PBE+D3(BJ) run on NbCl4 (C2/m, #12), pressure: 1 GPa finished: longest center-to-vertex distance in the Cl coordination polyhedron = 2.523 angstrom
PBEsol run on ordered Sn0.1Ge0.8Si0.1 (Cm, #8) finished: average volume per atom = 24 Å³/atom
MACE-MPA-0 (machine-learned potential) run on CoNi3Ge4 (Pm, #6) finished: average volume per atom = 14 Å³/atom
PW91 run on SbGaSe2Te, two-dimensional crystal, biaxial strain ε∥ = -0.5% (remark: doubtful) finished: E_vac − E_CBM = 4.4 eV
PBE0@PBE run on MgYLuO4 (I4mm, #107) finished: calculated smallest valence-to-conduction band gap at the same k-point = 5.974 eV
PBE run on t-ZrO2, under biaxial strain of -1.5% in the (110) plane (remark: without LO-TO splitting) finished: maximum zone-center phonon frequency (no LO-TO splitting) = 639 cm^-1; vs expt.: unstrained ZrO2 (tetragonal, P42/nmc): highest zone-centre phonon 648 cm⁻¹ (powder, Raman spectroscopy)
revPBE run on CaRu2P2 (I4/mmm), on the lattice of CaFe2P2 finished: calculated band gap = 0.0 eV
HSE03 run on TiZr2S6, two-dimensional crystal, uniaxial strain of +2.4% in the sheet plane, transverse to the shortest primitive vector finished: E_vac − E_CBM = 5.4 eV
PET-OMat-S (machine-learned potential) run on RuNiGe2 (Pmc21) finished: modulus of rigidity (Hill average) = 73.84 GPa, VRH-averaged elastic modulus E = 191.6 GPa, Poisson's ratio from the Hill-averaged bulk and shear moduli = 0.297, longitudinal sound velocity vl (polycrystalline) = 5.385 km/s, polycrystalline shear wave velocity = 2.892 km/s, Debye temperature from elastic wave velocities = 395.7 K
LDA run on Cs2TlBiBr6 (Fm-3m) (remark: doubtful: it includes the strain energy of another functional's geometry) finished: formation energy = -1.4 eV per atom
HSE06@PBE run on BaSrHf2O6 (P4/mmm, #123), under biaxial strain of -1.5% in the (001) plane finished: calculated smallest valence-to-conduction band gap at the same k-point = 5.666 eV
MACE-MPA-0 (machine-learned potential) run on Cu4SnAs10 (R3m, #160) finished: modulus of rigidity (Hill average) = 15.97 GPa, VRH-averaged elastic modulus E = 42.99 GPa, c11 = 67.34 GPa, c12 = 32.23 GPa, c13 = 33.19 GPa, c33 = 88.72 GPa
SevenNet-l3i5 (machine-learned potential) run on ordered AlP0.75As0.25 (R3m, #160), -2% [1-100] uniaxial strain finished: average volume per atom = 21 Å³/atom
LDA+SOC run on TaZrCN (P3m1, #156), -1.2% [1-100] uniaxial strain finished: DOS near EF (about ±0.2 eV) = 0.687 states/eV per atom, Fermi velocity averaged over the Fermi surface = 3.021 10⁵ m/s
rev-vdW-DF2 run on Ge8SSe4Te3 (Pm) finished: direction-averaged hole mass mh (harmonic mean) = 0.318 m₀
PBEsol run on NaIO2F2 (Cmcm, #63), under biaxial strain of +1.2% in the (010) plane finished: lattice parameter a = 7.165 angstrom, b lattice parameter = 7.328 angstrom, unit-cell edge length c = 7.254 angstrom, mass density = 3.834 g cm⁻³, average nearest-neighbor distance ⟨dNN⟩ = 1.972 angstrom, smallest first-neighbour distance of sodium = 2.334 angstrom; vs expt.: NaIO2F2 (Cmcm): a = 6.929, b = 7.274, c = 7.35 Å (293 K, diffraction, on the paper's own axes)